Computed values

Task: estimate the DFT (LDA) result for Mg$_{2}$ZnO$_{3}$ [P3m1, no. 156] (17% unlike-species pairs, P3m1 ordering).
Answer: crystal density 3.908 g/cm³, mean NN distance 1.952 Å, unit cell dimension a 3.239 Å and c-axis lattice parameter 15.16 Å

Q: What does DFT-PBEsol give for TlNdTe$_{2}$ [R$\bar{3}$m, no. 166]?
A: The crystal density is 7.280 g/cm³, the mean NN distance is 3.197 Å, the unit cell dimension a is 4.478 Å, the c-axis lattice parameter is 23.80 Å and the mean bond length between the Tl site and its 6 nearest neighbours is 3.394 Å.
Experimentally, it has a density of 6.9 g/cm³ (α-NaFeO2 type, X-ray density) and a = 4.56, c = 24.22 Å (α-NaFeO2 type).

Q: What does SevenNet-0 (machine-learned potential) give for ferroelectric LiNbO$_{3}$ (initial structure: R3c)?
A: The V/N is 11 Å³/atom.
In experiments on LiNbO3 (R3c), the volume is 10.62 Å³/atom (293 K, diffraction).

Task: estimate the DFT-HSE06 result for CdHgBr$_{4}$ [P$\bar{4}$m2, no. 115] (biaxially strained by +2% in the (001) plane).
Answer: calculated energy band gap 2.6 eV

Q: What does DFT-PBEsol give for La$_{2}$CrO$_{6}$ [I$\bar{4}$2m, no. 121] (cell parameters taken from La$_{2}$MoO$_{6}$) (remark: doubtful)?
A: The m$_{e}$* is 1.48 m_0.

Task: estimate the DFT-PBEsol result for ZnCd$_{5}$Se$_{5}$Te [Cm, no. 8].
Answer: mean bond length between the Zn site and its 4 nearest neighbours 2.478 Å

Q: What does DFT (LDA) give for LaYSc$_{2}$O$_{6}$ [R32, no. 155]?
A: The direction-averaged hole mass m$_{h}$ (harmonic mean) is 0.798 m_0.

Task: estimate the PET-OMat-S (machine-learned potential) result for TiNbRu$_{2}$ [P4/mmm, no. 123] (uniaxial strain ∥ [110]: -2.25%).
Answer: minimum optical phonon frequency ω$_{min}$ at the Γ point (imaginary modes negative) 128.6 cm-1